Computed values

## La2Nb2O12SrW (P21/c)
HSE results
calculated energy band gap: 5.35 eV

## 3R-AgO2Sc
HSE results
calculated energy band gap: 3.51 eV
measured: optical gap = 3.8 eV (powder, diffuse reflectance)

## BaHfInP3 (Cmcm)
HSE results
calculated energy band gap: 0.24 eV

## BeBr2I4K2Sr (C2/c)
HSE results
calculated energy band gap: 4.72 eV

## LaYTi2O5S2 (P4/nmm)
HSE results
calculated energy band gap: 1.88 eV

## CeSe6Ta3 (P6322)
r²SCAN results
calculated energy band gap: 0.44 eV

## ZnAlON (R3m)
G0W0 with spin-orbit coupling results
calculated energy band gap: 4.34 eV

## lead scandium antimonate (R3)
r²SCAN results
calculated energy band gap: 3.37 eV

## Al4SiTe4 (I-4)
HSEsol results
calculated energy band gap: 2.10 eV

## HfO4Sn2 (P42/mbc)
r²SCAN results
calculated energy band gap: 2.22 eV

## AgAuCu2Dy4Se6Sr4Te6 (Pm)
HSE results
remark: 4f levels left out
calculated energy band gap: 1.09 eV

## ordered CdTe0.875Se0.125 (F-43m)
DD-RSH-CAM with spin-orbit coupling results
calculated energy band gap: 1.50 eV

## Be6O8Si (Pnma)
HSE results
calculated energy band gap: 8.65 eV

## mercuric bromide (I4/mmm)
HSE results
calculated energy band gap: 2.97 eV
measured: HgBr2 (Cmc21): band gap = 3.3 eV

## stannite Ag2ZnSiSe4 (I-42m)
r²SCAN results
calculated energy band gap: 0.83 eV

## KVO3 (Pma2)
r²SCAN results
calculated energy band gap: 3.55 eV
measured: KVO3 (Pbcm): band gap = 3.1 eV (powder, 295 K, diffuse reflectance)

## Rb3MgTiBr9 (P-31m)
DD-r2SCANH with spin-orbit coupling results
calculated energy band gap: 4.01 eV

## BK3Se3 (P63/m)
HSE results
calculated energy band gap: 2.99 eV

## I2PRe2S4 (P-1)
HSE results
calculated energy band gap: 1.95 eV

## ordered Ge1.5Si0.5Te3 (P1)
HSE results
calculated energy band gap: 1.77 eV

## Hg2Mg3Sr (P6/mmm)
r²SCAN results
calculated energy band gap: 0.00 eV

## Ca2CrO12Re2 (P21)
r²SCAN results
calculated energy band gap: 2.72 eV

## Ca2Al3Si5 (Pm)
r²SCAN results
calculated energy band gap: 0.00 eV

## CuHg2CdGaTe5 (C2221)
HSE results
calculated energy band gap: 0.76 eV

## titanium dioxide (P-3m1)
B3LYP results
calculated energy band gap: 4.54 eV
measured: TiO2 (anatase, I41/amd): band gap = 3.2 eV

## silver(I,III) oxide (C2/m)
r²SCAN results
calculated energy band gap: 0.00 eV
measured: AgO (P21/c): band gap = 1.1 eV (upper end of a quoted experimental range)

## Al2LiPS2 (Pnnm)
DD-RSH-CAM results
calculated energy band gap: 4.08 eV

## BaHf6N9Sr2 (P63/mmc)
r²SCAN results
calculated energy band gap: 0.00 eV

## C3Cr2Np2 (C2/m)
r²SCAN results
calculated energy band gap: 0.00 eV

## Be2PoTe (I-42d)
HSE results
calculated energy band gap: 2.34 eV

## LuMg6NaS8 (Immm)
HSE results
calculated energy band gap: 3.50 eV

## LaMo5ReSe2S6 (P1)
r²SCAN results
calculated energy band gap: 1.07 eV